First-principles data

InP was studied in r2SCAN+rVV10, where its ρ equals 4.75 g cm⁻³, its energy relative to competing phases equals -251 meV per atom and its E_coh per atom equals 3.45 eV per atom. In the lab, it shows a density of 4.8 g/cm³ (given as specific gravity) and a cohesive energy of 3.36 eV per atom (atomisation enthalpy).
Within r2SCAN meta-GGA, Cs2PdBi2 [No. 63] is found to have a ρ of 5.84 g cm⁻³, an energy relative to competing phases of 23 meV per atom and an E_coh per atom of 2.49 eV per atom.
Within DD-RSH-CAM, NaScS2 [No. 166] is found to have a computed E_gap of 3.5 eV.
Within G0W0@r2SCAN, TiO2-II [Pbcn] is found to have a computed minimum direct gap minus fundamental gap from G0W0, excluding exciton binding of 0.09 eV.
Within r2SCAN meta-GGA, rosiaite-type CaSb2O6 is found to have a V/N of 13 A^3/atom. When CaSb2O6 (P-31m) is measured, the volume is 13.27 Å³/atom (294 K, diffraction).
CaLu2O4 [No. 10] was studied in r2SCANh, where its computed E_gap equals 4.2 eV.
stibivanite (VSb2O5) [No. 15] was studied in r2SCAN+U, where its site magnetic moment (max.) equals 0.69 Bohr magnetons, its magnetization equals 0.00 T and its energy of the lowest non-ferromagnetic order relative to the ferromagnetic state equals -3 meV per magnetic atom.
Within r2SCAN meta-GGA, Sn2GeSbAs [No. 164] is found to have a ρ of 5.43 g cm⁻³, an E_coh per atom of 3.15 eV per atom and a DOS at EF of 0.05 per eV per atom.
KMnBO3 [No. 198] was studied in r2SCAN+U, where its ρ equals 2.93 g cm⁻³ and its energy relative to competing phases equals 9 meV per atom.
α-Cu3V2O8 was studied in r2SCAN+U, where its computed E_gap equals 1.0 eV. Experimentally, it has a band gap of 2.18 eV (powder, diffuse reflectance).
Within r2SCAN meta-GGA, LiCa2Ga [Fm-3m] is found to have a ρ of 2.49 g cm⁻³, an energy relative to competing phases of -4 meV per atom, an E_coh per atom of 2.45 eV per atom and a DOS at EF of 0.55 per eV per atom.
TlMo3S3 [P63/m] was studied in HSE06 hybrid DFT, where its computed E_gap equals 0.5 eV.